First-principles data

At the r²SCAN level, the erbium zinc silicide Er3Zn4Si4 (space group P-3m1, trigonal) shows a mass per unit volume of 7.00 g/cm³, a decomposition energy (negative if stable) of 42 meV/atom and a DOS at the Fermi level of 0.37 per eV per atom.
At the r2SCAN+rVV10 level, La (space group C2/m) shows a cell volume per atom of 37.1 Å3/atom. When La (Fm-3m) is measured, the volume is 37.30 Å³/atom (diffraction).
At the r2SCANh level, Ta14UPtAg16O48 (space group R-3, rhombohedral) shows a mass per unit volume of 9.36 g/cm³ and a decomposition energy (negative if stable) of 5 meV/atom.
At the r²SCAN level, WAlGe (space group Fdd2) shows a formation energy from the elements of -0.06 eV atom⁻¹.